monoclinic Cu₆Si₂O₇ in C2/m by GW (G0W0@r²SCAN) => calculated band gap 1.26 eV
trigonal RbCrS₂O₈ in P-3, on the lattice of KCrS2O8 by PBEsol+U+SOC => net magnetization 0.25 Bohr magnetons per atom [experimental value: unstrained RbCrS2O8 (P-3): saturation moment per atom 0.25 μB (powder, 1.8 K, magnetisation against field)]